DFT results

harmonic phonons (r2SCAN+U, with PBEsol+U's Born charges) gives Fe$_4$O$_5$ (I4/m, tetragonal) a minimum Γ-point optical phonon frequency using r2SCAN with a Hubbard U correction (imaginary modes negative) of 84 cm^-1, a max. phonon frequency at q = 0 (r2SCAN+U, without NAC) of 548 cm^-1, a lowest phonon frequency at cell-doubling wave vectors (r2SCAN+U, negative if imaginary) of -309 cm^-1, an imaginary soft-mode frequency from r2SCAN with a Hubbard U correction (most negative value, 0 if none) of -309 cm^-1 and a maximum phonon frequency (r2SCAN+U) of 600 cm^-1. harmonic phonons (r2SCAN+U, with PBEsol+U's Born charges) predicts that CrMn$_3$O$_{16}$P$_4$ (P1, triclinic) has a minimum Γ-point optical phonon frequency using r2SCAN with a Hubbard U correction (imaginary modes negative) of 78 cm^-1, a max. phonon frequency at q = 0 (r2SCAN+U, without NAC) of 1200 cm^-1, a lowest phonon frequency at cell-doubling wave vectors (r2SCAN+U, negative if imaginary) of 55 cm^-1, an imaginary soft-mode frequency from r2SCAN with a Hubbard U correction (most negative value, 0 if none) of 0 cm^-1, a maximum phonon frequency (r2SCAN+U) of 1207 cm^-1 and a mean phonon wavenumber at the r²SCAN+U level of 500 cm^-1. harmonic phonons (r2SCAN+U, with PBEsol+U's Born charges) gives MgMnO$_8$P$_2$Sr (P$\bar{1}$, triclinic) a minimum Γ-point optical phonon frequency using r2SCAN with a Hubbard U correction (imaginary modes negative) of 54 cm^-1, a max. phonon frequency at q = 0 (r2SCAN+U, without NAC) of 1148 cm^-1, a lowest phonon frequency at cell-doubling wave vectors (r2SCAN+U, negative if imaginary) of 18 cm^-1, an imaginary soft-mode frequency from r2SCAN with a Hubbard U correction (most negative value, 0 if none) of 0 cm^-1, a maximum phonon frequency (r2SCAN+U) of 1162 cm^-1 and a mean phonon wavenumber at the r²SCAN+U level of 454 cm^-1. harmonic phonons (r2SCAN+U, with PBEsol+U's Born charges) predicts that O$_5$Ti$_4$ (I4/m, tetragonal) has a minimum Γ-point optical phonon frequency using r2SCAN with a Hubbard U correction (imaginary modes negative) of 164 cm^-1, a mean phonon wavenumber at the r²SCAN+U level of 361 cm^-1, a phonon zero-point energy E$_{ZP}$ from r2SCAN with a Hubbard U correction of 67.1 meV/atom, a maximum phonon frequency (r2SCAN+U) of 657 cm^-1 and a harmonic volumetric heat capacity at 298 K (r2SCAN+U) of 3.023 MJ/(m³·K). harmonic phonons (r2SCAN+U, with PBEsol+U's Born charges) predicts that WO2F (C2/c) has a minimum Γ-point optical phonon frequency using r2SCAN with a Hubbard U correction (imaginary modes negative) of 21 cm^-1, a max. phonon frequency at q = 0 (r2SCAN+U, without NAC) of 937 cm^-1, a lowest phonon frequency at cell-doubling wave vectors (r2SCAN+U, negative if imaginary) of 27 cm^-1, an imaginary soft-mode frequency from r2SCAN with a Hubbard U correction (most negative value, 0 if none) of 0 cm^-1, a maximum phonon frequency (r2SCAN+U) of 938 cm^-1 and a mean phonon wavenumber at the r²SCAN+U level of 350 cm^-1. harmonic phonons (r2SCAN+U, with PBEsol+U's Born charges) gives CrF$_6$K$_2$Na (Fm$\bar{3}$m, cubic) a minimum Γ-point optical phonon frequency using r2SCAN with a Hubbard U correction (imaginary modes negative) of -12 cm^-1, a max. phonon frequency at q = 0 (r2SCAN+U, without NAC) of 564 cm^-1, a lowest phonon frequency at cell-doubling wave vectors (r2SCAN+U, negative if imaginary) of 16 cm^-1 and a maximum phonon frequency (r2SCAN+U) of 612 cm^-1. harmonic phonons (r2SCAN+U, with PBEsol+U's Born charges) predicts that CaMn2O4 (Fddd) has a minimum Γ-point optical phonon frequency using r2SCAN with a Hubbard U correction (imaginary modes negative) of -71 cm^-1, a max. phonon frequency at q = 0 (r2SCAN+U, without NAC) of 640 cm^-1, a lowest phonon frequency at cell-doubling wave vectors (r2SCAN+U, negative if imaginary) of 41 cm^-1, an imaginary soft-mode frequency from r2SCAN with a Hubbard U correction (most negative value, 0 if none) of -71 cm^-1 and a maximum phonon frequency (r2SCAN+U) of 715 cm^-1. harmonic phonons (r2SCAN+U, with PBEsol+U's Born charges) predicts that Mg$_3$MnO$_4$ (Cmmm, orthorhombic) has a minimum Γ-point optical phonon frequency using r2SCAN with a Hubbard U correction (imaginary modes negative) of 188 cm^-1, a max. phonon frequency at q = 0 (r2SCAN+U, without NAC) of 584 cm^-1, a lowest phonon frequency at cell-doubling wave vectors (r2SCAN+U, negative if imaginary) of 136 cm^-1, an imaginary soft-mode frequency from r2SCAN with a Hubbard U correction (most negative value, 0 if none) of 0 cm^-1, a maximum phonon frequency (r2SCAN+U) of 662 cm^-1 and a mean phonon wavenumber at the r²SCAN+U level of 362 cm^-1. harmonic phonons (r2SCAN+U, with PBEsol+U's Born charges) gives SrCuV2O7 (Pnma) a minimum Γ-point optical phonon frequency using r2SCAN with a Hubbard U correction (imaginary modes negative) of -28 cm^-1, a max. phonon frequency at q = 0 (r2SCAN+U, without NAC) of 1068 cm^-1, a lowest phonon frequency at cell-doubling wave vectors (r2SCAN+U, negative if imaginary) of -50 cm^-1, an imaginary soft-mode frequency from r2SCAN with a Hubbard U correction (most negative value, 0 if none) of -50 cm^-1 and a maximum phonon frequency (r2SCAN+U) of 1068 cm^-1. When LiMnO2 (Pmmn) is measured, the highest zone-centre phonon is 657 cm⁻¹ (powder, Raman). harmonic phonons (r2SCAN+U, with PBEsol+U's Born charges) predicts that LiMnO2 (Pmmn) has a minimum Γ-point optical phonon frequency using r2SCAN with a Hubbard U correction (imaginary modes negative) of 94 cm^-1, a max. phonon frequency at q = 0 (r2SCAN+U, without NAC) of 658 cm^-1, a lowest phonon frequency at cell-doubling wave vectors (r2SCAN+U, negative if imaginary) of 84 cm^-1, an imaginary soft-mode frequency from r2SCAN with a Hubbard U correction (most negative value, 0 if none) of 0 cm^-1, a maximum phonon frequency (r2SCAN+U) of 729 cm^-1 and a mean phonon wavenumber at the r²SCAN+U level of 363 cm^-1. r2SCAN+U, harmonic gives LiScGeO4 (Pnma) (element: Li) a minimum Γ-point optical phonon frequency using r2SCAN with a Hubbard U correction (imaginary modes negative) of 64 cm^-1, a max. phonon frequency at q = 0 (r2SCAN+U, without NAC) of 853 cm^-1, a lowest phonon frequency at cell-doubling wave vectors (r2SCAN+U, negative if imaginary) of 52 cm^-1, an imaginary soft-mode frequency from r2SCAN with a Hubbard U correction (most negative value, 0 if none) of 0 cm^-1, a maximum phonon frequency (r2SCAN+U) of 868 cm^-1 and a mean phonon wavenumber at the r²SCAN+U level of 384 cm^-1. harmonic phonons (r2SCAN+U, with PBEsol+U's Born charges) predicts that Rb2V3O8 (P4bm) has a minimum Γ-point optical phonon frequency using r2SCAN with a Hubbard U correction (imaginary modes negative) of 35 cm^-1, a mean phonon wavenumber at the r²SCAN+U level of 361 cm^-1, a phonon zero-point energy E$_{ZP}$ from r2SCAN with a Hubbard U correction of 67.2 meV/atom, a maximum phonon frequency (r2SCAN+U) of 1051 cm^-1, an RMS displacement of O along one axis at 0 K (r2SCAN+U) of 0.0691 Å and an average force constant of oxygen (r²SCAN+U) of 252 N/m. harmonic phonons (r2SCAN+U, with PBEsol+U's Born charges) gives GeNi$_4$O$_8$Ti (F$\bar{4}$3m, cubic) a minimum Γ-point optical phonon frequency using r2SCAN with a Hubbard U correction (imaginary modes negative) of 163 cm^-1, a mean phonon wavenumber at the r²SCAN+U level of 377 cm^-1, a phonon zero-point energy E$_{ZP}$ from r2SCAN with a Hubbard U correction of 70.1 meV/atom, a maximum phonon frequency (r2SCAN+U) of 787 cm^-1 and a harmonic volumetric heat capacity at 298 K (r2SCAN+U) of 3.049 MJ/(m³·K). harmonic phonons (r2SCAN+U, with PBEsol+U's Born charges) predicts that α-copper(II) orthovanadate (P$\bar{1}$, triclinic) has a minimum Γ-point optical phonon frequency using r2SCAN with a Hubbard U correction (imaginary modes negative) of 64 cm^-1, a max. phonon frequency at q = 0 (r2SCAN+U, without NAC) of 916 cm^-1, a lowest phonon frequency at cell-doubling wave vectors (r2SCAN+U, negative if imaginary) of 51 cm^-1, an imaginary soft-mode frequency from r2SCAN with a Hubbard U correction (most negative value, 0 if none) of 0 cm^-1, a maximum phonon frequency (r2SCAN+U) of 966 cm^-1 and a mean phonon wavenumber at the r²SCAN+U level of 381 cm^-1. harmonic phonons (r2SCAN+U, with PBEsol+U's Born charges) predicts that MnFe3O5 (Cmcm) has a minimum Γ-point optical phonon frequency using r2SCAN with a Hubbard U correction (imaginary modes negative) of 47 cm^-1, a max. phonon frequency at q = 0 (r2SCAN+U, without NAC) of 634 cm^-1, a lowest phonon frequency at cell-doubling wave vectors (r2SCAN+U, negative if imaginary) of 31 cm^-1, an imaginary soft-mode frequency from r2SCAN with a Hubbard U correction (most negative value, 0 if none) of 0 cm^-1, a maximum phonon frequency (r2SCAN+U) of 635 cm^-1 and a mean phonon wavenumber at the r²SCAN+U level of 320 cm^-1. harmonic phonons (r2SCAN+U+rVV10, with PBEsol+U's Born charges) predicts that schafarzikite-type NiO$_4$Sb$_2$ has a minimum Γ-point optical phonon frequency using r2SCAN with a Hubbard U correction (imaginary modes negative) of 51 cm^-1, a max. phonon frequency at q = 0 (r2SCAN+U, without NAC) of 746 cm^-1, a lowest phonon frequency at cell-doubling wave vectors (r2SCAN+U, negative if imaginary) of 25 cm^-1, an imaginary soft-mode frequency from r2SCAN with a Hubbard U correction (most negative value, 0 if none) of 0 cm^-1, a maximum phonon frequency (r2SCAN+U) of 746 cm^-1 and a mean phonon wavenumber at the r²SCAN+U level of 325 cm^-1. harmonic phonons (r2SCAN+U, with PBEsol+U's Born charges) predicts that BaO$_8$V$_3$ (P2$_1$/m, monoclinic) has a minimum Γ-point optical phonon frequency using r2SCAN with a Hubbard U correction (imaginary modes negative) of 55 cm^-1, a max. phonon frequency at q = 0 (r2SCAN+U, without NAC) of 1014 cm^-1, a lowest phonon frequency at cell-doubling wave vectors (r2SCAN+U, negative if imaginary) of 32 cm^-1, an imaginary soft-mode frequency from r2SCAN with a Hubbard U correction (most negative value, 0 if none) of 0 cm^-1, a maximum phonon frequency (r2SCAN+U) of 1061 cm^-1 and a mean phonon wavenumber at the r²SCAN+U level of 384 cm^-1. harmonic phonons (r2SCAN+U, with PBEsol+U's Born charges) gives pyrophanite (MnTiO3) (R-3) a minimum Γ-point optical phonon frequency using r2SCAN with a Hubbard U correction (imaginary modes negative) of 164 cm^-1, a mean phonon wavenumber at the r²SCAN+U level of 358.7 cm^-1, a phonon zero-point energy E$_{ZP}$ from r2SCAN with a Hubbard U correction of 66.7 meV/atom and a r2SCAN+U wavenumber of the highest phonon mode of 735 cm^-1. harmonic phonons (r2SCAN+U, with PBEsol+U's Born charges) predicts that As$_4$Cu$_3$MgO$_{14}$ (P1, triclinic) (element: Cu) has a minimum Γ-point optical phonon frequency using r2SCAN with a Hubbard U correction (imaginary modes negative) of 73 cm^-1, a max. phonon frequency at q = 0 (r2SCAN+U, without NAC) of 975 cm^-1, a lowest phonon frequency at cell-doubling wave vectors (r2SCAN+U, negative if imaginary) of 49 cm^-1, an imaginary soft-mode frequency from r2SCAN with a Hubbard U correction (most negative value, 0 if none) of 0 cm^-1, a maximum phonon frequency (r2SCAN+U) of 993 cm^-1 and a mean phonon wavenumber at the r²SCAN+U level of 399 cm^-1. harmonic phonons (r2SCAN+U, with PBEsol+U's Born charges) gives FeMg$_3$O$_4$ (C2/m, monoclinic) (element: Mg) a minimum Γ-point optical phonon frequency using r2SCAN with a Hubbard U correction (imaginary modes negative) of 142 cm^-1, a max. phonon frequency at q = 0 (r2SCAN+U, without NAC) of 670 cm^-1, a lowest phonon frequency at cell-doubling wave vectors (r2SCAN+U, negative if imaginary) of 69 cm^-1, an imaginary soft-mode frequency from r2SCAN with a Hubbard U correction (most negative value, 0 if none) of 0 cm^-1, a maximum phonon frequency (r2SCAN+U) of 699 cm^-1 and a mean phonon wavenumber at the r²SCAN+U level of 369 cm^-1. harmonic phonons (r2SCAN+U, with PBEsol+U's Born charges) gives LaCrSbO6 (Cc) a minimum Γ-point optical phonon frequency using r2SCAN with a Hubbard U correction (imaginary modes negative) of 79 cm^-1, a max. phonon frequency at q = 0 (r2SCAN+U, without NAC) of 727 cm^-1, a lowest phonon frequency at cell-doubling wave vectors (r2SCAN+U, negative if imaginary) of 22 cm^-1, an imaginary soft-mode frequency from r2SCAN with a Hubbard U correction (most negative value, 0 if none) of 0 cm^-1, a maximum phonon frequency (r2SCAN+U) of 731 cm^-1 and a mean phonon wavenumber at the r²SCAN+U level of 371 cm^-1. harmonic phonons (r2SCAN+U, with PBEsol+U's Born charges) predicts that AgF$_6$Sn (P$\bar{1}$, triclinic) has a minimum Γ-point optical phonon frequency using r2SCAN with a Hubbard U correction (imaginary modes negative) of 95 cm^-1, a max. phonon frequency at q = 0 (r2SCAN+U, without NAC) of 600 cm^-1, a lowest phonon frequency at cell-doubling wave vectors (r2SCAN+U, negative if imaginary) of 29 cm^-1, an imaginary soft-mode frequency from r2SCAN with a Hubbard U correction (most negative value, 0 if none) of 0 cm^-1, a maximum phonon frequency (r2SCAN+U) of 645 cm^-1 and a mean phonon wavenumber at the r²SCAN+U level of 262 cm^-1. r2SCAN+U, harmonic predicts that NiRhTeO6 (P42nm) has a minimum Γ-point optical phonon frequency using r2SCAN with a Hubbard U correction (imaginary modes negative) of 115 cm^-1, a max. phonon frequency at q = 0 (r2SCAN+U, without NAC) of 735 cm^-1, a lowest phonon frequency at cell-doubling wave vectors (r2SCAN+U, negative if imaginary) of 65 cm^-1, an imaginary soft-mode frequency from r2SCAN with a Hubbard U correction (most negative value, 0 if none) of 0 cm^-1, a maximum phonon frequency (r2SCAN+U) of 737 cm^-1 and a mean phonon wavenumber at the r²SCAN+U level of 396 cm^-1. harmonic phonons (r2SCAN+U, with PBEsol+U's Born charges) predicts that FeO$_6$SrTe (C2, monoclinic) has a minimum Γ-point optical phonon frequency using r2SCAN with a Hubbard U correction (imaginary modes negative) of 124 cm^-1, a max. phonon frequency at q = 0 (r2SCAN+U, without NAC) of 716 cm^-1, a lowest phonon frequency at cell-doubling wave vectors (r2SCAN+U, negative if imaginary) of 31 cm^-1, an imaginary soft-mode frequency from r2SCAN with a Hubbard U correction (most negative value, 0 if none) of 0 cm^-1, a maximum phonon frequency (r2SCAN+U) of 726 cm^-1 and a mean phonon wavenumber at the r²SCAN+U level of 368 cm^-1.